Computed values

We ran PBEsol on the (1 0 1) facet of Si1 Zr2 (I4/mcm, No. 140) (8.2 Å thick layer) and found that its surface energy σ is 2.21 J/m^2.
When Hf3 N1 Sc1 (Cmcm, No. 63) is calculated with PET-OMat-S (machine-learned potential), the Debye temperature from elastic constants is 308.6 K.
We ran PBEsol on the (0 0 1) facet of O3 Pd1 Sr2 (Immm, No. 71) (6.4 Å thick layer) and found that its surface energy σ is 0.69 J/m^2.
We ran PET-MAD-S 1.6 (machine-learned potential) on Ag1 Ga1 S1 Se1 (I212121, No. 24) and found that its AgGaS2–AgGaSe2 mixing energy (I-42d endmembers as reference) is 4.094 meV/atom.
When the (0 1 0) facet of rammelsbergite (NiAs2) (Pnnm, No. 58) (11.5 Å thick layer) is calculated with PBEsol, the mean NN distance is 2.313 angstrom, the film thickness (nucleus to nucleus) is 10.18 angstrom and the closest atom–atom distance is 2.279 angstrom.
We ran PBEsol on the (0 0 1) facet of Co2 Si1 (Pnma, No. 62) (10.5 Å thick layer) and found that its density of states N(E) averaged over approximately EF ± 0.2 eV is 1.002 states/eV per atom, its spin polarization around the Fermi energy is -24.58 % and its maximum local spin moment is 1.109 μ_B.
We ran LDA on the (0 1 0) facet of As1 Nb1 P1 Ta1 (Imm2, No. 44) (5.1 Å thick layer) (remark: doubtful: it includes the strain energy of another functional's geometry) and found that its surface energy σ is 2.96 J/m^2.
We ran PBEsol on As3 Hg1 Zn4 (P4/mmm, No. 123) and found that its cell length a is 4.006 angstrom and its c is 10.05 angstrom.
We ran r2SCAN on Fe7 Nb3 Ta3 (R3m, No. 160) and found that its magnetic moment per atom is 1.08 Bohr magnetons per atom.
We ran CHGNet 0.3.0 (machine-learned potential) on CaCd2As2 (P-3m1) and found that its cell volume per atom is 24.9 Å^3/atom. As measured, it has a volume of 23.99 Å³/atom (diffraction).
When an isolated sheet of Bi2 S3 Sb2 Te3 (Cm, No. 8) (thickness of 2 layers) is calculated with LDA (remark: doubtful), the VBM depth below vacuum is 5.94 eV.
We ran PBE on Fe14CoPd (Pm-3m) and found that its E_form is 0.01 eV atom⁻¹.
We ran PW91 on SiTeS (I212121) and found that its B0 is 19 GPa.
When a neutral molybdenum antisite on the tungsten site (MoW) in Mo1 S1 Se3 W1 (P3m1, No. 156) (24-atom supercell, referenced to the pure elements) is calculated with vdW-DF (remark: doubtful: it includes the strain energy of another functional's geometry), the energy of formation is -0.51 eV.
We ran HSE03 on ilmenite NiTiO3 (R-3) (remark: not the ground state) and found that its calculated band gap is 3.66 eV.
When cotunnite-type BaH2 is calculated with PBEsol+D3(BJ), the calculated largest energy gap near the Fermi level is 2.630 eV and the calculated energy of the lowest unoccupied state relative to the highest occupied state is 2.630 eV.